DFT results

With GGA-PBEsol, we obtain for Ta2Au (I4/mcm) a volume of 18 Å³/atom.

Calculations on Hf2Sc2O7 (Fd-3m, no. 227) with SevenNet-l3i5 (machine-learned potential) yield a volume of 12 Å³/atom.

Calculations on SnHfSiGeO7 (P1) (-2.4% uniaxial strain along [001]) with rev-vdW-DF2 yield a volume of 13 Å³/atom.

With r²SCAN+D3(BJ)-ATM, we obtain for PdAuLaGe2 (I-4m2, no. 119) a volume of 20 Å³/atom.

Calculations on fluorite-type CoSi2 ([111] axis strained uniaxially by -1%) with LDA yield a volume of 12 Å³/atom. Measurements on unstrained CoSi2 (Fm-3m) find a volume of 12.87 Å³/atom (diffraction).

With LDA, we obtain for AlInY2N4 (P3m1, no. 156) a volume of 15 Å³/atom.

Calculations on Cd2MgO3 (P-3m1, no. 164) ((0001)-plane biaxial strain: +1.5%) with GGA-PBEsol yield a volume of 12 Å³/atom.

Calculations on Sn2Hf2Se5S3 (Cm, no. 8) with rev-vdW-DF2 yield a volume of 25 Å³/atom.

With GGA-PBEsol, we obtain for ordered In0.875Al0.125 (Fm-3m, no. 225) a volume of 24 Å³/atom.

With GGA-PBEsol, we obtain for ordered ZnS0.5Te0.5 (P3m1, no. 156) ([11-20] axis strained uniaxially by +1%) a volume of 24 Å³/atom.

With HISS+SOC, we obtain for Pb4SSe2Te (P2/m) (+1.6% biaxial strain in the (001) plane) a volume of 29 Å³/atom.

With GFN1-xTB (tight binding), we obtain for Ge5Sn (I-4m2) a volume of 26 Å³/atom.

With r²SCAN, we obtain for Si4Ge3C (P-43m, no. 215) a volume of 18 Å³/atom.

With r²SCAN+D3(BJ), we obtain for wurtzite BeO (P63mc, no. 186) ((10-10)-plane biaxial strain: +1%) a volume of 7 Å³/atom. Experimentally, unstrained BeO (P63mc) has a volume of 6.90 Å³/atom (diffraction).

With optB86b-vdW, we obtain for Mn3N (P6322, no. 182) (remark: not the ground state) a volume of 10 Å³/atom.

Calculations on Nb2Ge (P-62m, no. 189) with HSE yield a volume of 17 Å³/atom.

With r²SCAN, we obtain for ZrSr6O8 (Fm-3m, no. 225) (pressurized to 2 GPa) a volume of 17 Å³/atom.

Calculations on Nb5VN6 (R32, no. 155) with SevenNet-l3i5 (machine-learned potential) yield a volume of 11 Å³/atom.

Calculations on Bi3SbS4Br4 (P1, no. 1) with SevenNet-0+D3(BJ) (machine-learned potential) yield a volume of 27 Å³/atom.

Calculations on TiIrCdAl (F-43m) with r²SCAN+D3(BJ)-ATM yield a volume of 16 Å³/atom.

Calculations on Ru7Ti (Fm-3m, no. 225) with GFN1-xTB (tight binding) yield a volume of 14 Å³/atom.

Calculations on WIrO5 (I4mm, no. 107) with HSE (remark: doubtful) yield a volume of 18 Å³/atom.

Calculations on Al4Pt2Co (R-3m, no. 166) with MACE-MPA-0 (machine-learned potential) yield a volume of 15 Å³/atom.

Calculations on beta-WO3 (Pbcn, no. 60) (pressurized to 12 GPa) with GGA-PBEsol yield a volume of 12 Å³/atom. In experiments on WO3 (P21/c) at ambient pressure, the volume is 13.22 Å³/atom (diffraction).